rutile SnO2 in P42/mnm, -2.25% biaxial strain in the (100) plane / TASK / hole mass (harmonic mean over directions): 1.504 m_e
Bi2O2Se in I4/mmm, no. 139, applied [001]–[100] shear of +0.75% / GGA-PBEsol (remark: doubtful) / hole mass (harmonic mean over directions): 0.466 m_e; vs observed: unstrained Bi2O2Se (I4/mmm): hole mass 2.41 m_e (single crystal, longitudinal, ARPES)